TaNi₃Si₅ in Imm2, #44; MACE-MPA-0 (machine-learned potential); bulk modulus B: 168 GPa
ZnCuAg3 in Cm; r²SCAN; atomic volume: 15 Å³/atom
LuNi2TaO6 in R3; r²SCAN (remark: doubtful); hole effective mass (harmonic mean over directions): 3.982 m_e
LuNi₇O₁₂ in Im3̄, #204; CHGNet 0.3.0 (machine-learned potential); atomic volume: 10 Å³/atom
Pb4Ga4GeS12 in P-421c, +3.6% biaxial strain in the (001) plane; r²SCAN; computed Eg: 2.8 eV [measured: unstrained Pb4Ga4GeS12 (P-421c): band gap = 2.35 eV (optical spectrum)]
CuNiAl in P3m1, #156; LDA; atomic volume: 12 Å³/atom
Sr₃Ta₂HfO₉ in P3̄m1, #164; HSE; electronic density of states near the Fermi level (within about 0.4 eV): 0.190 states/eV per atom; GH: 82.61 GPa; Hill-averaged Young's modulus: 216.7 GPa; C11: 294.5 GPa; C12: 128.6 GPa; C13: 152.8 GPa
Ir2Sn2SeS in Pc, +1.2% biaxial strain in the (010) plane; HSE; lattice parameter a: 6.385 Å; unit cell dimension b: 6.226 Å; c-axis length: 6.412 Å; mass per unit volume: 10.32 g cm⁻³; average nearest-neighbor distance: 2.469 Å; smallest first-neighbour distance of sulfur: 2.353 Å